Computed values

Compound	Space group	Functional	Atomic volume [Å³/atom]	observed
Zr3NbZn2	P4/mmm	DFT-r2SCAN	19.1	-
BaGa2Sb2	Pnma	r²SCAN+rVV10	29.1	volume 29.04 Å³/atom (293 K, diffraction)
K3InNp2O9	P-3m1	r²SCAN+U	14.8	-
Ba2BiRuO6	P6_3/mmc	DFT-r2SCAN	16.1	Ba2BiRuO6 (Cmcm): volume 15.85 Å³/atom (293 K, diffraction)
CrFeCoSi	F-43m	DFT-r2SCAN	10.8	-
Ba2SrRhO6	Fm-3m	DFT-r2SCAN	15.6	-
Pr2Ta3O8Se2	Pnnm	DFT-r2SCAN	15.1	-
Ba2Ir2Ga5	P4/mmm	DFT-r2SCAN	26.0	-
Ca8Ir2Ga	C2/m	DFT-r2SCAN	29.3	-
In2CrCl2F2	P-1	r²SCAN+U+rVV10	21.3	-
Fr2Au2P2Se6	C2/m	r²SCAN+rVV10	30.8	-
Pr3CoGe2	Pnma	DFT-r2SCAN	25.3	-
Cs4P2Se6·4H2O	Pnnm	DFT-r2SCAN	21.1	-
TlAg3HfTe4	P-43m	r²SCAN+rVV10	34.4	-
CuAu5Al4	Immm	DFT-r2SCAN	16.7	-
K3Y3TiS8	R-3m	r²SCAN+rVV10	25.9	-
langbeinite-type K2Ni2(SO4)3	-	r²SCAN+U	12.6	volume 12.55 Å³/atom (diffraction)
CsLaTa2O7	P4/mmm	DFT-r2SCAN	15.8	-
CaRh2O4	Fd-3m	DFT-r2SCAN	12.5	CaRh2O4 (Pnma): volume 10.48 Å³/atom (diffraction)
Bi2PaMoO8	Cmmm	DFT-r2SCAN	15.2	-
ScAgZn	P63/mmc	DFT-r2SCAN	18.1	-
MgBrCl	P21/m	r²SCAN+rVV10	24.6	-
C14H38N4NiO10	P-1	r²SCAN+rVV10	7.8	-
Zr6Bi2As	P-62m	DFT-r2SCAN	22.6	-